Calculated properties

At the hybrid DFT (HSE06) level, the (001) surface plane of RhTa in Pmma, #51 (9.6 Å film) shows a work function of 4.64 eV.
At the vdW-DF2 level, a (11-20) film of Pd₃Mg₂Sb (about 9 Å thick (on the ordered crystal's own axes)) shows a work function of 4.36 eV.
According to hybrid DFT (HSE06), the (110) surface plane of Pt in I4/mmm, #139 (21.3 Å film) has a work function of 5.69 eV. In experiments on Pt (Fm-3m), the work function is 5.4 eV ((110) face).
At the HSEsol level, the (110) surface of MnFe3CoNi in P4mm (3.5 Å film) shows a work function of 4.56 eV.
At the DFT (r2SCAN) level, the (010) surface plane of MoTi₃C₄ in C2/m, #12 (4.6 Å film) shows a work function of 4.07 eV.
According to MS-B86bl, the (100) surface plane of NiMnP in P4/nmm, #129 (8.4 Å film) has a work function of 4.45 eV.
According to DFT-PBEsol, the (100) surface plane of Al₃Ti₂ in I4/mmm, #139 (8.3 Å film) has a work function of 3.72 eV.
At the vdW-DF-C09 level, the (100) surface plane of Ga₂Nb₂Hf in P4/mbm, #127 (10.5 Å film) shows a work function of 3.74 eV.
According to hybrid DFT (HSE06), a (11-20) film of InAu₂Y (about 9 Å thick (on the ordered crystal's own axes)) (remark: doubtful: this k-mesh is coarse for a metal) has a work function of 4.01 eV.
At the r2SCAN+SOC level, the (101) surface plane of Cu₂PSe₄ in I-42m, #121 (9.7 Å film) shows a work function of 5.50 eV.
At the r2SCAN+rVV10 level, a sheet of SnWS₄ in C2/m, #12 (2 layers) shows a work function of 6.08 eV.
At the DFT (r2SCAN) level, the (110) surface plane of AlZnMg₃ in C2/m, #12 (4.2 Å film) shows a work function of 3.45 eV.